According to PBE+D3(BJ), orthorhombic CdMgBr2I2 [Pmm2] (under +3.6% shear between [010] and [001]) has a strain energy of 1.005 meV/atom and a tangential stress of 0.249 GPa. According to PBEsol, B2 HfRu [Pm-3m] ((110) in-plane biaxial strain of -1%) has an average DOS within approximately ±0.2 eV of the Fermi level of 0.219 states/eV per atom, a strain energy of 3.854 meV/atom and an average in-plane normal stress (+ tensile, − compressive) of -3.741 GPa. At the PET-OMat-S (machine-learned potential) level, WMoO6 [Pmm2] (+2% biaxial strain in the (010) plane, other dimensions held) shows a strain energy of 13.08 meV/atom and an average in-plane normal stress (+ tensile, − compressive) of 6.819 GPa. According to PBE, cubic MnGa4 [Im-3m] ((001) in-plane biaxial strain of -1.2%) (remark: doubtful) has an average DOS within approximately ±0.4 eV of the Fermi level of 0.301 states/eV per atom. According to PET-OMAD-S (machine-learned potential), Li13Ge5 [P-3m1] (remark: without LO-TO splitting) has an ω_max(Γ) of 415 cm^-1. According to GW (G₀W₀@PBE), tetragonal KGaF4 (potassium tetrafluorogallate) [I-4m2] has a computed band-gap energy of 9.43 eV. At the PBE level, tetragonal Zr5C2N3 [I4/mmm] shows an average DOS within approximately ±0.2 eV of the Fermi level of 0.269 states/eV per atom. According to PBEsol, RuVO4 [Cmmm] (-0.5% biaxial strain in the (001) plane) has a distance from vanadium to the furthest atom in its first coordination sphere of 1.890 Å and a perpendicular strain ε⊥ along the (001) normal of 0.509 %. At the HSE06@PBE level, monoclinic SrC2N2S2 [C2/c] ((001) in-plane biaxial strain of -3%) shows a computed minimum vertical band gap of 5.027 eV. At the PBEsol level, BeO [P42/mnm] (+2% biaxial strain in the (001) plane) shows a computed minimum vertical band gap of 6.824 eV. Measurements on unstrained BeO (wurtzite, P63mc) find a band gap of 10.6 eV. At the LDA level, hexagonal Lu3CuS3Te2 [P-62m] shows a computed minimum vertical band gap of 1.358 eV. At the PET-OMat-S+D3(BJ) (machine-learned potential) level, rhombohedral ordered In0.4Al0.6As [R3m] ((0001) in-plane biaxial strain of -4.5%) shows an average volume per atom of 23.4 Å³/atom. According to PBE, rosiaite-type lead metaantimonate (at 4.5 GPa) has a relative volume change of -4.743 %. According to LDA, a free-standing 2D crystal of Cd2AsI has a computed band-gap energy of 0.39 eV. According to PBEsol, trigonal K2BaMgP2O8 [P-3m1] has a lowest zone-center optical phonon frequency (negative if imaginary) of 53.58 cm^-1, a mean clamped-ion dielectric constant of 2.928, a n_avg (long-wavelength limit, mean over directions) of 1.711 and a ne − no of -0.001. According to HSE06@PBE, monoclinic MgSnO2 [P2_1/m] has a computed minimum vertical band gap of 3.171 eV. At the MACE-MPA-0 (machine-learned potential) level, rhombohedral Mo6NiSe8 [R-3] (remark: without LO-TO splitting) shows an ω_max(Γ) of 279 cm^-1. According to PBE+D3(BJ), monoclinic CuTe2I [P2_1/c] (under +2.25% shear between [001] and [010]) (remark: doubtful: it relaxed to a cell whose proportions differ from the given one's by over 8%) has a computed minimum vertical band gap of 0.678 eV. In experiments on unstrained CuTe2I (P21/c), the optical gap is 1.2 eV (single crystal, 298 K, spectral reflectance). According to HSE06@PBE, a free-standing 2D crystal of Sn2CO2 (biaxial strain ε∥ = +3%) has a computed minimum vertical band gap of 2.071 eV. According to PBE, MgZnSe2 [R-3m] (remark: doubtful) has an εs of 49.4. At the LDA level, half-Heusler CoMnSb shows an average volume per atom of 15.1 Å³/atom. At the PBE0@PBE level, a free-standing 2D crystal of AuAlSe2 (biaxial strain ε∥ = +0.75%) (remark: doubtful) shows an ionization potential (IP) of 6.13 eV. At the PBEsol level, orthorhombic ordered AlP0.25As0.75 [Pmm2] ((001) in-plane biaxial strain of +1%) (remark: without LO-TO splitting) shows an ω_max(Γ) of 408 cm^-1. At the r²SCAN level, MgO (magnesium monoxide) ((111) in-plane biaxial strain of -1.5%) shows an average volume per atom of 9.1 Å³/atom. When unstrained MgO (Fm-3m) is measured, the volume is 9.34 Å³/atom (296 K, diffraction). At the r²SCAN level, B2 ScRu [Pm-3m] shows an average DOS within approximately ±0.2 eV of the Fermi level of 0.791 states/eV per atom and a ⟨vF⟩ of 5.914 10⁵ m/s. According to PBE+D3(BJ), hexagonal HfReS2Se2 [P-6m2] (keeping the MoReS2Se2 lattice) has an average DOS within approximately ±0.2 eV of the Fermi level of 0.710 states/eV per atom. At the GFN1-xTB (tight binding) level, SiSn [Fm-3m] shows a total-energy difference E − E_P3m1 of -139.8 meV/atom. At the HSE06@PBE level, hexagonal lanthanum(III) oxide [P-3m1] ((0001) in-plane biaxial strain of +2.25%) shows a computed band-gap energy of 5.46 eV. Experiment gives unstrained La2O3 (P-3m1) a band gap of 5.5 eV. According to MACE-MPA-0 (machine-learned potential), monoclinic Pb2LaNbO6 [C2/m] ((010) in-plane biaxial strain of -0.5%) has a strain energy of 0.415 meV/atom and an average in-plane normal stress (+ tensile, − compressive) of -0.842 GPa. At the PBEsol level, L10 NiFe [P4/mmm] ((001) in-plane biaxial strain of +1.5%) shows an average DOS within approximately ±0.2 eV of the Fermi level of 0.649 states/eV per atom, a ⟨vF⟩ of 4.534 10⁵ m/s, a spin polarization near EF of -43.95 %, a maximum local spin moment of 2.601 μB, a strain energy of 3.770 meV/atom and an average in-plane normal stress (+ tensile, − compressive) of 4.389 GPa. In the lab, unstrained Fe0.5Ni0.5 (alloy, Fm-3m) shows an ordered moment of 2.6 μB (for Fe, neutron diffraction and magnetometry). According to PBEsol+D3, cubic Zn2C [Fm-3m] has a computed band-gap energy of 0.00 eV. At the PBE+D3 level, monoclinic SnGeS2Te2 [Pm] (at 4.5 GPa) shows an average volume per atom of 23.1 Å³/atom.